Crystal & Symmetry & System & Method & Remark & Result & observed \\
\hline
tetragonal GeSiO4 & No. 113 & neutral Ge vacancy defect, 24-atom supercell & DFT (PBEsol) & doubtful: the moment doesn't fit the electron count, so bands are partly filled on this k-mesh & theoretical largest energy gap near the Fermi level 2.928 eV; theoretical energy of the lowest unoccupied state relative to the highest occupied state 0.000 eV & - \\
tetragonal Ag3Cu3N2 & No. 115 & Cd substitutional on Ag (site 2 of 2), 1 out of 12 & DFT-LDA & - & theoretical largest energy gap near the Fermi level 0.287 eV; theoretical energy of the lowest unoccupied state relative to the highest occupied state 0.000 eV & - \\
rhombohedral ScInN2 & No. 166 & - & DFT (PBEsol) & - & theoretical largest energy gap near the Fermi level 1.833 eV; theoretical energy of the lowest unoccupied state relative to the highest occupied state 1.833 eV & - \\
tetragonal Sr2ZrTiO6 & No. 87 & neutral Zr on the Sr site, 40-atom supercell & DFT (PBEsol) & doubtful: the moment doesn't fit the electron count, so bands are partly filled on this k-mesh & theoretical largest energy gap near the Fermi level 3.071 eV; theoretical energy of the lowest unoccupied state relative to the highest occupied state 0.000 eV & - \\
tetragonal Mg2SnSiN4 & No. 82 & neutral Mg vacancy defect (site 1 of 2), 32-atom supercell & HSE06@PBE & doubtful & theoretical largest energy gap near the Fermi level 1.694 eV & - \\
orthorhombic In2Ga2AlN5 & No. 44 & - & PBE+D3(BJ) & - & theoretical largest energy gap near the Fermi level 0.936 eV; theoretical energy of the lowest unoccupied state relative to the highest occupied state 0.936 eV & - \\
MgZnO2 & Amm2 & under -0.5% of biaxial strain in the (10-10) plane & HSE06@PBE & - & theoretical largest energy gap near the Fermi level 3.007 eV; theoretical energy of the lowest unoccupied state relative to the highest occupied state 3.007 eV & MgZnO2 (alloy, P63mc): band gap = 4.5 eV (film) \\
hexagonal BaTiO3 & P63/mmc & - & HSE06 hybrid DFT & - & theoretical largest energy gap near the Fermi level 3.264 eV; theoretical energy of the lowest unoccupied state relative to the highest occupied state 3.264 eV & BaTiO3 (tetragonal, P4mm): band gap = 3.2 eV (approximate) \\
2H-tungsten disulphide & No. 194 & neutral S vacancy defect, 24-atom supercell & HSE06 hybrid DFT & - & theoretical largest energy gap near the Fermi level 0.836 eV; theoretical energy of the lowest unoccupied state relative to the highest occupied state 0.836 eV & undoped WS2 (2H, P63/mmc): band gap = 1.35 eV (single crystal, 300 K, indirect, optical absorption) \\
SnBiSbSe4 & - & Ge substituting for Bi in a sheet, 1 in 4 & DFT (PBE) & - & theoretical largest energy gap near the Fermi level 0.390 eV; theoretical energy of the lowest unoccupied state relative to the highest occupied state 0.000 eV & - \\
CuAu-ordered AlInAs2 & No. 115 & (001) biaxial strain ε∥ = +2.4%, ordered-cell indexing & optB88-vdW & - & theoretical largest energy gap near the Fermi level 0.688 eV; theoretical energy of the lowest unoccupied state relative to the highest occupied state 0.688 eV & - \\
CdHgSSe & Pmm2 & - & r2SCAN meta-GGA & - & theoretical largest energy gap near the Fermi level 0.366 eV; theoretical energy of the lowest unoccupied state relative to the highest occupied state 0.366 eV & - \\
orthorhombic Zr3HfO8 & No. 25 & - & DFT (PBE) & - & theoretical largest energy gap near the Fermi level 4.198 eV; theoretical energy of the lowest unoccupied state relative to the highest occupied state 4.198 eV & - \\
Mo2S2SeTe & - & As substitutional on Se in a sheet, 25% As-doped & DFT (PBE) & - & theoretical largest energy gap near the Fermi level 1.051 eV; theoretical energy of the lowest unoccupied state relative to the highest occupied state 0.000 eV & - \\
NaSbO2 & C2/c & - & DFT (PBEsol) & - & theoretical largest energy gap near the Fermi level 1.230 eV; theoretical energy of the lowest unoccupied state relative to the highest occupied state 1.230 eV & - \\
monoclinic Na2LiN3O6 & No. 8 & neutral Na vacancy defect, 24-atom supercell & HSE06@PBE & - & theoretical largest energy gap near the Fermi level 2.227 eV; theoretical energy of the lowest unoccupied state relative to the highest occupied state 1.343 eV; total magnetic moment per cell 1 Bohr magnetons; largest single-site spin moment (m_max) 0.155 Bohr magnetons & - \\
trigonal ZrSnS4 & No. 156 & - & HSE06 hybrid DFT & - & theoretical largest energy gap near the Fermi level 1.869 eV; theoretical energy of the lowest unoccupied state relative to the highest occupied state 1.869 eV & - \\
cubic MgCd3S4 & No. 215 & P substitutional on S, 1 out of 16 & PBE+D4 & - & theoretical largest energy gap near the Fermi level 1.271 eV; theoretical energy of the lowest unoccupied state relative to the highest occupied state 0.000 eV & - \\
trigonal W2S2SeTe & No. 156 & - & DFT-LDA & - & theoretical largest energy gap near the Fermi level 0.531 eV; theoretical energy of the lowest unoccupied state relative to the highest occupied state 0.531 eV & - \\
tetragonal Hf3ZrO8 & No. 121 & neutral O vacancy defect (10-fold site), 24-atom supercell & HSE06@PBE & - & theoretical largest energy gap near the Fermi level 3.405 eV; theoretical energy of the lowest unoccupied state relative to the highest occupied state 1.925 eV & - \\
alpha-Ga4GeO8 & No. 12 & - & r²SCAN0 & - & theoretical largest energy gap near the Fermi level 5.362 eV; theoretical energy of the lowest unoccupied state relative to the highest occupied state 5.362 eV & - \\
tetragonal CsRbO & No. 119 & neutral O vacancy defect, (001)-oriented, in-plane biaxial strain of -0.5%, supercell size 24 atoms & HSE06@PBE & - & theoretical largest energy gap near the Fermi level 2.054 eV; theoretical energy of the lowest unoccupied state relative to the highest occupied state 0.565 eV & - \\
cubic strontium difluoride & No. 225 & - & DFT (PBEsol) & - & theoretical largest energy gap near the Fermi level 6.901 eV; theoretical energy of the lowest unoccupied state relative to the highest occupied state 6.901 eV & - \\
Pb4SnSe4Te & Cm & - & HSE06@PBE & - & theoretical largest energy gap near the Fermi level 0.420 eV; theoretical energy of the lowest unoccupied state relative to the highest occupied state 0.420 eV & Pb4SnSe4Te (alloy, Fm-3m): band gap = 0.14 eV (300 K, handbook value) \\
cubic germanium(IV) nitride (Ge3N4) & No. 220 & - & PBEsol+D3 & - & theoretical largest energy gap near the Fermi level 1.495 eV; theoretical energy of the lowest unoccupied state relative to the highest occupied state 1.495 eV & - \\
monoclinic WMo3O12 & No. 6 & N substitutional on O (site 10 of 12), 4.17% N-doped & HSEsol & doubtful & theoretical largest energy gap near the Fermi level 1.720 eV & - \\
BiSbS3 & P-1 & neutral Li interstitial, 30-atom cell & PBE+D3(BJ) & - & theoretical largest energy gap near the Fermi level 0.426 eV; theoretical energy of the lowest unoccupied state relative to the highest occupied state 0.000 eV & - \\
rhombohedral BiFeO3 & R3c & - & HSEsol & - & theoretical largest energy gap near the Fermi level 3.462 eV; theoretical energy of the lowest unoccupied state relative to the highest occupied state 3.462 eV; largest single-site spin moment (m_max) 4.102 Bohr magnetons & ordered moment = 3.75 μB (R3c, for Fe) \\
Bi3SbSe6 & - & neutral Se vacancy defect (site 3 of 6) in a sheet, 20-atom supercell & DFT (PBE) & - & theoretical largest energy gap near the Fermi level 0.208 eV; theoretical energy of the lowest unoccupied state relative to the highest occupied state 0.208 eV & - \\
pseudocubic cadmium indium selenide & - & - & mBJ & - & theoretical largest energy gap near the Fermi level 1.871 eV; theoretical energy of the lowest unoccupied state relative to the highest occupied state 1.871 eV & band gap = 1.61 eV (α, 83 K, indirect, photoconductivity) \\
6H-carborundum & - & - & r2SCAN meta-GGA & - & theoretical largest energy gap near the Fermi level 2.397 eV; theoretical energy of the lowest unoccupied state relative to the highest occupied state 2.397 eV & band gap = 3.0 eV (6H, 300 K) \\
zinc blende aluminium arsenide & - & neutral As on the Al site, 54-atom supercell & r2SCAN meta-GGA & - & theoretical largest energy gap near the Fermi level 0.439 eV; theoretical energy of the lowest unoccupied state relative to the highest occupied state 0.439 eV & undoped AlAs (zinc blende, F-43m): band gap = 2.1 eV (photoresponse of surface barrier contact) \\